{"formula": "triclinic lanthanum gallium zirconium oxide (La7Ga16ZrO36)", "sg": "P1", "xc": "HSEsol", "calculated band gap [eV]": 1.03}
{"formula": "orthorhombic rubidium gadolinium copper selenide (RbGd2CuSe4)", "sg": "Cmcm", "xc": "HSE06", "calculated band gap [eV]": 1.69}
{"formula": "tetragonal cadmium silicon diphosphide", "sg": "I-42d", "xc": "evGW0", "calculated band gap [eV]": 2.19, "observed": "band gap 2.2 eV"}
{"formula": "monoclinic ordered AgIn0.5Ga0.5TeSe", "sg": "C2", "xc": "HSE06 with spin-orbit coupling", "calculated band gap [eV]": 0.96}